| Formula | Symmetry | Case | measured | Functional | Calculated E_gap [eV] |
|---|---|---|---|---|---|
| triclinic iron(II) niobate (FeNb2O6) | P1 | - | FeNb2O6 (columbite, Pbcn): band gap 2.08 eV (Fe2+ to Nb5+ charge transfer) | r2SCAN+U | 1.81 |
| orthorhombic Re3KO2N4 | Amm2 | - | - | hybrid DFT (HSE06) | 1.11 |
| CaFe2O4 | Pnma | - | band gap 1.9 eV (orthorhombic) | r2SCAN+U | 1.89 |
| trigonal NbTiSe2 | P-3m1 | - | - | DFT (r2SCAN) | 0.00 |
| EuClF | Pnma | - | - | DFT (r2SCAN) | 1.29 |
| tetragonal HfBaN2 | P4/nmm | - | band gap 2.17 eV (polycrystal, optical absorption edge) | DFT (r2SCAN) | 1.67 |
| Hg3O | P3121 | - | - | r2SCAN+rVV10 | 0.13 |
| TlAlO2 | P213 | - | - | hybrid DFT (HSE06) | 3.85 |
| LiAuS | Cmcm | - | - | hybrid DFT (HSE06) | 2.49 |
| monoclinic Li2VPO4F2 | Pc | - | - | r2SCAN+U | 1.69 |
| Li3Y3Sb4 | I-43d | - | - | hybrid DFT (HSE06) | 0.74 |
| orthorhombic cadmium tellurite (CdTeO3) | Pnma | - | CdTeO3 (phase not stated): band gap 3.9 eV (direct) | DFT (PBE) | 2.69 |
| cubic Pt16Hf6Si7 | Fm-3m | - | - | DFT (r2SCAN) | 0.00 |
| orthorhombic Nb3LiO6 | Immm | - | - | DFT (r2SCAN) | 0.00 |
| hexagonal ScCsS2 | P63/mmc | - | - | hybrid DFT (HSE06) | 2.65 |
| PbGeO4 | I41/a | - | - | hybrid DFT (HSE06) | 1.16 |
| triclinic Cr5Mg2S7 | P1 | - | - | DFT (r2SCAN) | 0.00 |
| KPbSb | P63mc | - | - | hybrid DFT (HSE06) | 0.64 |
| cubic rubidium hexafluorobismuthate (RbBiF6) | Fm-3m | - | - | hybrid DFT (HSE06) | 5.68 |
| rhombohedral sodium lanthanum sulfide (NaLaS2) | R-3m | - | - | hybrid DFT (HSE06) | 3.33 |
| orthorhombic TaLi3S4 | Pmn21 | - | - | hybrid DFT (HSE06) | 3.91 |
| double perovskite Ba2YSbO6 | Fm-3m | - | - | hybrid DFT (HSE06) | 5.83 |
| Zr3Ir | Pm-3n | - | Zr3Ir (I-42m): band gap 0 eV (a metal, no gap) | DFT (PBE) | 0.00 |
| monoclinic KCl2 | C2/m | - | - | hybrid DFT (HSE06) | 3.76 |
| RbK2As7 | P-1 | - | - | DD-RSH-CAM with spin-orbit coupling | 2.60 |
| hexagonal lithium perrhenate (LiReO4) | P63mc | - | - | DFT (PBE) | 4.42 |
| monoclinic GaAgTl2F6 | C2/m | - | - | hybrid DFT (HSE06) | 4.67 |
| tetragonal bismuth oxytelluride (Bi2O2Te) | I4/mmm | - | - | DFT (r2SCAN) | 0.13 |
| cubic Mn3V | Fm-3m | - | - | DFT (r2SCAN) | 0.00 |
| orthorhombic Mo3Ta2B4 | Pmmn | no spin | - | DFT (PBE) | 0.00 |
| orthorhombic SnK2SeS | Pnma | - | - | r2SCAN+rVV10 | 0.72 |
| chalcopyrite BeSiAs2 | I-42d | - | - | evGW0 | 1.97 |